DFT results

We ran DFT-r2SCAN on hexagonal ordered TiSe0.5S0.5 (P-6m2) and found that its mean atomic volume is 15.9 A^3/atom. We ran DFT-r2SCAN on orthorhombic GaPtTa (Cmcm) and found that its mean atomic volume is 15.6 A^3/atom. When monoclinic Pb2GeS4 (P21) is calculated with r2SCAN+rVV10, the mean atomic volume is 25.2 A^3/atom. Experiment gives Pb2GeS4 (P21/c) a volume of 25.22 Å³/atom (diffraction). We ran DFT-r2SCAN on TiNb3V7Mo (R3m) and found that its mean atomic volume is 15.2 A^3/atom. When Ba2Te7O16 (C2) is calculated with DFT-HSE06, the mean atomic volume is 20.7 A^3/atom. When orthorhombic PtPdAg2S4 (Pbam) is calculated with DFT-r2SCAN, the mean atomic volume is 19.3 A^3/atom. When hexagonal BiPbSc3Te (P63mc) is calculated with r2SCAN+rVV10, the mean atomic volume is 26.6 A^3/atom. When monoclinic Y4GeSi3O14 (Pm) is calculated with DFT-r2SCAN, the mean atomic volume is 13.1 A^3/atom. We ran DFT-r2SCAN on tetragonal MoNb4Ti3C8 (P-4m2) and found that its mean atomic volume is 10.7 A^3/atom. We ran DFT-HSE06 on orthorhombic NbLiO3 (Pna21) and found that its mean atomic volume is 10.8 A^3/atom. As measured, NbLiO3 (R3c) has a volume of 10.55 Å³/atom (diffraction). When orthorhombic IrPS (Pmn21) is calculated with DFT-r2SCAN, the mean atomic volume is 15.7 A^3/atom. When orthorhombic Tc3YSi2 (Cccm) is calculated with r2SCAN+rVV10, the mean atomic volume is 16.2 A^3/atom. We ran PBE0 on cubic BeCl2 (Pa-3) and found that its mean atomic volume is 24.1 A^3/atom. Measurements on BeCl2 (Ibam) find a volume of 22.58 Å³/atom (diffraction). We ran DFT-r2SCAN on monoclinic ordered MnGe0.25Si0.75 (P21) and found that its mean atomic volume is 12.2 A^3/atom. We ran r2SCAN+rVV10 on rhombohedral ScAgS2 (R3m) and found that its mean atomic volume is 20.6 A^3/atom. We ran DFT-r2SCAN on tetragonal ordered Ge0.5Si0.5Se2 (I-4) and found that its mean atomic volume is 27.3 A^3/atom. When orthorhombic AlBe2PSe2 (Cmc21) is calculated with DFT-HSE06, the mean atomic volume is 18.2 A^3/atom. We ran r2SCAN+rVV10 on monoclinic In2Ag2SeS3 (C2) and found that its mean atomic volume is 25.0 A^3/atom. When V2O5 (P21/m) is calculated with r2SCAN+U+rVV10, the mean atomic volume is 12.2 A^3/atom. Measurements on V2O5 (Pmmn) find a volume of 12.65 Å³/atom (diffraction). When Ti4Os3 (I4/mmm) is calculated with DFT-r2SCAN, the mean atomic volume is 14.9 A^3/atom. When orthorhombic BiCaLiN2 (Pmmm) is calculated with DFT-r2SCAN, the mean atomic volume is 20.3 A^3/atom. When BeInCl2 (P-4m2) is calculated with DFT-r2SCAN, the mean atomic volume is 24.4 A^3/atom. When cubic GaN3 (P-43m) is calculated with DFT-HSE06, the mean atomic volume is 84.4 A^3/atom. We ran DFT-r2SCAN on orthorhombic Al5Si3 (Imma) and found that its mean atomic volume is 17.6 A^3/atom. We ran r2SCAN+rVV10 on monoclinic Ga2Te5 (C2/m) and found that its mean atomic volume is 32.0 A^3/atom. When rhombohedral Al8C5S2 (R-3m) is calculated with HSE06+D3, the mean atomic volume is 13.0 A^3/atom. When HgCd2ZnSe4 (I-4) is calculated with r2SCAN+rVV10, the mean atomic volume is 26.9 A^3/atom. We ran r2SCAN+U on monoclinic Ni2PO4F (P21/c) and found that its mean atomic volume is 10.8 A^3/atom. We ran DFT-r2SCAN on tetragonal Zn2Cu3Pd (P4/mmm) and found that its mean atomic volume is 12.6 A^3/atom. We ran r2SCAN+rVV10 on monoclinic BaN2 (C2/c) and found that its mean atomic volume is 18.2 A^3/atom. In experiments on it, the volume is 18.39 Å³/atom (295 K, diffraction). When monoclinic MnMgF4 (P2/c) is calculated with r2SCAN+U, the mean atomic volume is 11.8 A^3/atom. We ran DFT-r2SCAN on monoclinic Nb10C7 (C2/m) and found that its mean atomic volume is 13.0 A^3/atom.